DFT results

Experimentally, CTa (Fm-3m) has a volume of 11.04 Å³/atom (diffraction). At the PET-OMat-S (machine-learned potential) level, rock-salt CTa shows an average volume per atom of 11.2 Å^3/atom. According to r2SCAN, ordered ZnSn₀.₅Ge₀.₅P₂ (C2) (I4̄ ordering) has an average volume per atom of 21.2 Å^3/atom. At the PET-MAD-S 1.6 (machine-learned potential) level, Nb5Ge3 (I4/mcm) shows an average volume per atom of 16.8 Å^3/atom. According to LDA, Cu₂O₂Sr (I4₁/amd) has an average volume per atom of 13.8 Å^3/atom. As measured, Sb2SeTe2 (R-3m) has a volume of 30.32 Å³/atom (302 K, diffraction). At the rev-vdW-DF2 level, Sb2SeTe2 (R3m) shows an average volume per atom of 30.7 Å^3/atom. At the PBEsol level, CuInPtSc (F4̄3m) shows an average volume per atom of 16.6 Å^3/atom. According to r2SCAN, NpSi₂ (C2/c) (remark: doubtful: the cell isn't fully relaxed) has an average volume per atom of 18.6 Å^3/atom. At the PBEsol level, Ba2CPNIBr (Pm) shows an average volume per atom of 31.2 Å^3/atom. According to PBEsol, AuNiPd₄Sn₂ (Amm2) has an average volume per atom of 15.6 Å^3/atom. According to HSE06, ordered Ba₀.₂₅Sr₀.₇₅Se₀.₂₅Te₀.₇₅ (Amm2) (+1% (010) biaxial strain) has an average volume per atom of 37.9 Å^3/atom. According to PBEsol, ordered MgS₀.₅Se₀.₂₅Te₀.₂₅ (P3m1) (+2% (0001) biaxial strain) has an average volume per atom of 26.2 Å^3/atom. According to PET-OMat-S (machine-learned potential), Hf4CuNi3Ge8 (I-42m) has an average volume per atom of 16.1 Å^3/atom. At the PET-OMAD-S (machine-learned potential) level, InAl5Sb6 (Pm) (+0.5% biaxial strain in the (001) plane) shows an average volume per atom of 30.2 Å^3/atom. According to HSE06, Al₃As₂In₃P₄ (P3m1) (+2% (0001) biaxial strain) has an average volume per atom of 24.5 Å^3/atom. Measurements on Al2O3 (R-3c) find a volume of 8.50 Å³/atom (diffraction). According to r2SCAN, Al2O3 (Pnma) has an average volume per atom of 10.6 Å^3/atom. At the PBEsol level, NO₃Zr₆ (R32) (R32-ordered, unlike-pair fraction 50%) shows an average volume per atom of 14.1 Å^3/atom.